DFT results

[DFT-PBEsol] TaMoS4, free-standing 2D crystal, uniaxial strain of -0.5% in the sheet plane, transverse to the shortest primitive vector: lattice constant a = 3.237 Å, lattice constant b = 5.579 Å, mean distance to the nearest neighbour = 2.412 Å, height between the outermost atoms = 3.116 Å, shortest distance from S to its first shell of neighbours = 2.406 Å, longest distance from S to its first shell of neighbours = 2.446 Å
[DFT-PBEsol] cubic double perovskite Ba2BiTaO6, uniaxially strained by +0.75% along [001]: hole mass (harmonic mean over directions) = 0.360 m_e
[CHGNet 0.3.0+D3(BJ) (machine-learned potential)] CdTe, ε_biax = +1% in the (111) plane: energy relative to the unstrained cell = 0.123 meV/atom, mean in-plane stress, positive in tension = 0.020 GPa
[DFT-PBEsol] Pb5STe4 in I4/mmm, at 1 GPa: volume = 31.3 Å³/atom
[rSCAN] ordered NaTa0.5Nb0.5O3 in R3: calculated band gap = 3.14 eV
[DFT-PBEsol] InAs in C2/m: mean distance from the As site to its 14 nearest neighbours = 3.264 Å
[hybrid DFT (HSE06)] Ba2FeTaO6 in P4/mmm, at 12 GPa: magnetic moment = 0.50 μB/atom
[DFT-PBE] WO3 in Pbca, uniaxially strained by +2% along [001]: longest distance from O to its first shell of neighbours = 1.919 Å
[rigid-ion Morse (force field)] γ-Ca2SiO4 in Pnma, +1% biaxial strain in the (100) plane: energy relative to the unstrained cell = 1.391 meV/atom, mean in-plane stress, positive in tension = 1.598 GPa
[MACE-MPA-0 (machine-learned potential)] Sr2AlBiO6 in P4/mmm: lowest optical phonon at the zone centre (negative if imaginary) = -78.59 cm⁻¹
[DFT-PBEsol] RuCu2Al in F-43m: density of states within about 0.2 eV of the Fermi level = 0.397 states/eV per atom, mean Fermi velocity = 4.833 10⁵ m/s
[DFT (r2SCAN)] TaW4Ti3 in Cmmm: formation energy = 0.01 eV/atom
[PBE0@PBE] Pb2SSe, sheet (remark: doubtful): electron affinity = 2.60 eV
[DFT-PBEsol] YbGeP2 in P3m1 (remark: doubtful: the cell's symmetry or starting geometry may have kept it from a lower structure): volume = 23.7 Å³/atom
[PET-OMat-S (machine-learned potential)] In3N2P in P3m1: formation energy = 0.09 eV/atom
[PBEsol+D3(BJ)] ordered In0.5Ga0.5N in P3m1, ordered P3m1 structure with 12% unlike-atom pairs (remark: doubtful: it includes the strain energy of another functional's geometry): formation energy = -0.45 eV/atom
[DFT-PBEsol] Nb2Mo5 in Fmmm, +2% [100] uniaxial strain, lateral dimensions fixed: mean distance to the nearest neighbour = 2.720 Å, shortest distance from Mo to its first shell of neighbours = 2.695 Å, longest distance from Mo to its first shell of neighbours = 3.226 Å
[WC] Li2Pt in P6/mmm: resistivity times mean free path, ρλ (in the basal plane) = 25.46 10⁻¹⁶ Ω m², resistivity times mean free path, ρλ (along c) = 6.683 10⁻¹⁶ Ω m²
[rev-vdW-DF2] MnPS3 in C2/m, ε_biax = -1% in the (001) plane: largest spin moment on one atom = 4.137 μB, energy relative to the unstrained cell = 1.812 meV/atom, mean in-plane stress, positive in tension = -1.371 GPa [observed: unstrained MnPS3 (C2/m): ordered moment 4.43 μB (for Mn, by neutron diffraction)]
[DFT-PBE] ordered TaSnS3Te0.5Se0.5 in P3m1: density of states within about 0.4 eV of the Fermi level = 0.363 states/eV per atom
[DFT (LDA)] IrPt2Ni5Si8 in Pm, ε_biax = +2.4% in the (001) plane: density of states within about 0.4 eV of the Fermi level = 0.278 states/eV per atom
[DFT (LDA)] In2GaAsSb2 in P3m1 (remark: without LO-TO splitting): highest zone-center phonon = 217 cm-1
[DFT-PBEsol] CeLaTe6, free-standing 2D crystal, biaxial in-plane strain ε = +1%: largest spin moment on one atom = 0.555 μB, energy relative to the unstrained cell = 2.751 meV/atom, mean in-plane stress, positive in tension = 1.928 N/m
[DFT-PBEsol] In2NAs in P-4m2, lattice parameters set to In2NP values: shear modulus (Hill average) = 22.38 GPa, Young's modulus (Hill average) = 62.72 GPa, elastic constant C11 = 142.2 GPa, elastic constant C12 = 87.28 GPa, elastic constant C13 = 94.35 GPa, elastic constant C33 = 121.7 GPa